Calculated properties

formula & symmetry & system & observed & functional & result \\
\hline
Sr2GaTaO6 (strontium gallium tantalate) & I4/m & gap: HSE06, wavelength: 589, thickness: 500 & - & r2SCAN with independent particles and HSE06's gap & spread of the onset of absorption between polarisations 0.06 eV; absorption coefficient at 589 nm 0.00 per μm; limiting solar efficiency of a film 500 nm thick 0.0 %; electronic permittivity by independent particles 3.96; Abbe number 41.3 \\
SnTe (tin monotelluride) & Pnma & gap: HSE06, wavelength: 589, thickness: 500 & SnTe (Fm-3m): electronic permittivity = 45 & r2SCAN+rVV10 with independent particles and HSE06's gap & spread of the onset of absorption between polarisations 0.17 eV; absorption coefficient at 589 nm 49.42 per μm; limiting solar efficiency of a film 500 nm thick 8.0 %; electronic permittivity by independent particles 19.57 \\